DFT results

MgTlBi (F-43m) by WC => VRH shear modulus G 15.45 GPa, aggregate Young's modulus Y (VRH) 40.60 GPa, elastic constant C11 69.73 GPa, elastic constant C12 19.81 GPa, elastic constant C44 11.09 GPa
Cu2Al2SeSTe2 (C2), -1.5% uniaxial strain along [010] by DFT-r2SCAN => E_strained − E_unstrained 0.812 meV per atom, uniaxial stress (tension positive) -0.729 GPa
BiInSb2Se2Te4 (Pm) by rVV10 => VRH shear modulus G 13.54 GPa, aggregate Young's modulus Y (VRH) 36.12 GPa, polycrystalline Poisson's ratio ν (Hill average) 0.334
K3Ag3Bi2 (R-3m) by DFT-HSE06 => CBM effective mass 0.25 m₀
FeCu2Cl4 (I-42m) by DFT-PBEsol => atomic volume 21 Å³/atom
ordered In0.8Al0.2Sb (I-4m2) by PET-OMat-S (machine-learned potential) => atomic volume 35 Å³/atom
FeO (Cmcm) by DFT-PBEsol => net magnetization 0.0 μB/atom
rock-salt CsBr (Fm-3m) by DFT-r2SCAN => bulk modulus B0 12 GPa; vs experiment: CsBr (cubic, Pm-3m): bulk modulus 15.6 GPa (single crystal, 298 K, from single-crystal elastic constants)
Zn3PdRh2 (P4/mmm), +0.5% biaxial strain in the (100) plane by DFT-r2SCAN => atomic volume 14 Å³/atom
Ga6InP5As2 (R3m) by DFT-PBEsol => atomic volume 22 Å³/atom
Zn2ScGe (P4/mmm) by SCAN+rVV10 => atomic volume 16 Å³/atom
ScTlF6 (R-3) by DFT-r2SCAN => calculated band-gap energy 4.7 eV
ordered Ga0.5Al1.5NP (Cmm2) by DFT-r2SCAN => ΔHf -0.7 eV per atom
In2Mg2Sr (I4/mmm) by DFT-PBEsol (remark: without LO-TO splitting) => highest-frequency Γ mode without LO–TO splitting 294 cm⁻¹
ZnCN2 (I-42d), -0.5% uniaxial strain along [110] by DFT-HSE06 => calculated band-gap energy 4.9 eV; vs experiment: unstrained ZnCN2 (I-42d): band gap 4.32 eV (indirect gap)
SrMg2Ti2O7 (Imm2) by DFT-PBEsol => atomic volume 11 Å³/atom
ordered Zr0.5Ti0.5MoSi2 (Pm) by PET-MAD-S 1.6 (machine-learned potential) (remark: doubtful: it relaxed to a cell whose proportions differ from the given one's by over 8%) => VRH shear modulus G 99.13 GPa, aggregate Young's modulus Y (VRH) 249.8 GPa, polycrystalline Poisson's ratio ν (Hill average) 0.260, vL (polycrystal) 7.053 km s⁻¹, vt (polycrystal) 4.019 km s⁻¹, elastic Debye temperature θD 539.3 K
InRh2Ta2 (I4/mmm) by PBEsol+DMFT => largest lasting magnetic moment of any d shell in the paramagnetic regime 0.093 Bohr magnetons, largest instantaneous d-shell magnetic moment 1.215 Bohr magnetons, m*/m_band 1.082
Al3ScMg2O8 (Cm) by DFT-r2SCAN (remark: doubtful) => directionally averaged hole effective mass (harmonic mean) 1.654 m₀
TiKF2Br2 (P4/mmm) by DFT-HSE06 => net magnetization 0.2 μB/atom
KHSe (R3m) by PET-OMAD-S (machine-learned potential) => atomic volume 25 Å³/atom
ScLaN2 (Cmmm) by DFT-HSE06 => calculated band-gap energy 0.3 eV
Cd2Ag2Sr3P4 (P-3m1) by DFT-HSE06 => bulk modulus B0 59 GPa
SnOs2Ti (Fm-3m) by rSCAN => ΔHf -0.3 eV per atom
ZrSc2In2 (I4/mmm) by DFT-PBEsol => ΔHf -0.2 eV per atom
InLaSe2 (R-3m), on the lattice of YInSe2 by DFT-HSE06 => calculated band-gap energy 0.5 eV
InPd4Au (P3m1) by DFT-PBEsol => ΔHf -0.1 eV per atom
Ti3Rh2Pt (P4/mmm) by DFT-PBEsol => basal-plane ρλ 7.476 10⁻¹⁶ Ω m², (ρλ)_c 6.917 10⁻¹⁶ Ω m², polycrystalline Poisson's ratio ν (Hill average) 0.367, vL (polycrystal) 5.324 km s⁻¹, vt (polycrystal) 2.438 km s⁻¹, elastic Debye temperature θD 334.4 K
AlCoF5 (Immm) by DFT-HSE06 (remark: without LO-TO splitting) => highest-frequency Γ mode without LO–TO splitting 725 cm⁻¹
CaMg3 (Pm-3m), on the lattice of Mg3Y by HSEsol => near-Fermi-level density of states (DOS, window half-width ≈ 0.2 eV) 0.497 states/eV per atom
InAl4PAs4 (R3m) by mBEEF => CBM effective mass 0.36 m₀
BaHN (I4mm) by DFT-PBEsol => elastic constant C13 28.09 GPa, elastic constant C33 102.8 GPa, elastic constant C44 8.00 GPa, polycrystalline Poisson's ratio ν (Hill average) 0.335, vL (polycrystal) 3.904 km s⁻¹, vt (polycrystal) 1.947 km s⁻¹